First-principles data

T′-La2PdO4; r2SCAN+rVV10; magnetic moment: 0.0 μB per atom
Zn2Si2AsP3 (C2); DFT-r2SCAN; formation energy: -0.4 eV per atom
Sc2HfSe4 (#65); DFT-r2SCAN; calculated band gap: 0.0 eV
Na2InAlS4 (#82); r2SCAN+rVV10; energy of the cheapest swap of two unlike atoms: 0.00 eV
tetragonal Mo5Si3 (I4/mcm), (101) surface, slab: large; RPBE; adsorption energy of CO by RPBE: -1.873 eV
TbIrPb (P-62m); DFT-r2SCAN (remark: 4f moments left out); magnetic moment: 0.0 μB per atom
1144-type CsSrFe4As4; DFT-r2SCAN; formation energy: -0.5 eV per atom
TlSmW2O8 (#12); DFT-r2SCAN; volume: 14 Å³ per atom; vs experiment: TlSmW2O8 (C2/c): volume = 13.82 Å³/atom (diffraction)
Ag2CdSiSe4 (I-42m); HSE06+D3; magnetic moment: 0.0 μB per atom
Li6MgCl8 Suzuki phase; r2SCAN+rVV10; bulk modulus: 33 GPa
La2Mg5Ag5 (Pmmm); DFT-r2SCAN; density: 5.75 g/cm³; energy above competing phases: 7 meV/atom; cohesive energy: 2.80 eV/atom; states at Fermi level: 0.64 per eV per atom
SrCa3Si4 (#25); DFT-r2SCAN; formation energy: -0.6 eV per atom
SnGe2O6 (#15), interstitial F; the study of a defect (r2SCAN, against HSE06's band edges); defect's formation energy in mid-gap, under the growth that favours it: 2.02 eV; interstitial's formation energy in mid-gap, from its element: -0.40 eV
BaGa2I6(101) slab (#84); r2SCAN+rVV10; surface energy: 0.1 J/m²
Sc2MgGe2(100) slab (#127); DFT-r2SCAN; work function: 4.0 eV
TiAs (#194); DFT-r2SCAN; density: 5.90 g/cm³; energy above competing phases: -156 meV/atom; cohesive energy: 4.84 eV/atom; states at Fermi level: 0.47 per eV per atom
Cu7PdSb8F48 (C2/m); DFT-r2SCAN; volume: 16 Å³ per atom
HgInAsSe (R3m); DFT-HSE06; complexity factor of the holes in HSE06: 1.0; hole mass in HSE06, in the lightest direction: 0.23 mₑ; hole mass in HSE06, in the heaviest direction: 0.87 mₑ; least vertical distance from the holes' band to the next, near its edge, in HSE06: 0.07 eV; assured complexity factor of the holes in HSE06: 1.0; assured density-of-states mass of the holes in HSE06: 0.31 mₑ
n = 3 Ruddlesden–Popper Sr4Ti3O10, interstitial Al; DFT-r2SCAN (remark: may include the filling of a band); binding energy of one added Al atom: -2.05 eV; voltage for one added Al atom: -0.68 V
HfNi6Ge4(30-31) slab (#187), no spin; DFT-r2SCAN; surface energy: 1.6 J/m²
Nb2FeB2 (#127); DFT-r2SCAN; formation energy: -0.7 eV per atom
hexagonal GeSb4Te7; optB86b-vdW; formation energy: -0.1 eV per atom; vs experiment: formation enthalpy = -135.32 kJ/mol, or -0.11687 eV/atom (layered tetradymite-like, 298 K, silver-saturated, extrapolated from 455-505 K, EMF of galvanic cells)
Pb2PtO6 (#58); DFT-HSE06; calculated least direct gap: 1.17 eV
BeGeSb2 (#122), interstitial N; the study of a defect (r2SCAN+rVV10, against HSE06's band edges); defect's formation energy in mid-gap, under the growth that favours it: 4.23 eV; interstitial's formation energy in mid-gap, from its element: 1.08 eV